formula, symmetry, case, theory, remark, result, experimental value
monoclinic Bi2Au2Ba, P21/m, (102) face, r2SCAN+rVV10, -, work function 3.85 eV, -
YCuTe2, P3m1, -, DFT (r2SCAN), -, calculated band gap 0.83 eV, "YCuTe2 (low-temperature trigonal, P-3m1): band gap 0.6 eV (ceramic)"
rhombohedral Mg2P2Se6, R-3, (0001) face, r2SCAN+rVV10, -, semilocal electron affinity 3.84 eV; semilocal ionisation energy 6.29 eV, -
tetragonal PbOsSc2, P4/mmm, (001) face, the study of adsorption in HSE06+D4 (starting from r2SCAN's structures), -, adsorption energy of O by HSE06+D4 -2.43 eV, -
3R-WS2, R3m, -, DFT (r2SCAN), -, electronic permittivity by r2SCAN 10.61, "electronic permittivity 6.8 (3R, along c, 77 K, derived from reflectance at 0.83 um, liquid-nitrogen temperature)"
cubic Co4Mn3Si, Im-3m, -, DFT (r2SCAN), -, net magnetic moment 1.63 μB/atom, -
orthorhombic potassium gadolinium molybdate (KGdMo2O8), Pbcn, -, DFT (r2SCAN), -, energy of the cheapest swap of two unlike atoms 2.12 eV, -
SrCu2GeS4, P3221, -, RPBE, −0.84 eV and +0.06 eV on other faces, adsorption energy of H by RPBE -0.65 eV, -